How well do first-principles methods describe ZnS2C2O6F6 (R-3)?

Lattice constant a: expt.: 4.979 Å (synchrotron X-ray powder diffraction) | calculated: r2SCAN+D3(BJ) 4.875 Å; HSE06+D3 4.961 Å
Lattice constant c: expt.: 31.317 Å (synchrotron X-ray powder diffraction) | calculated: r2SCAN+D3(BJ) 30.68 Å; HSE06+D3 31.02 Å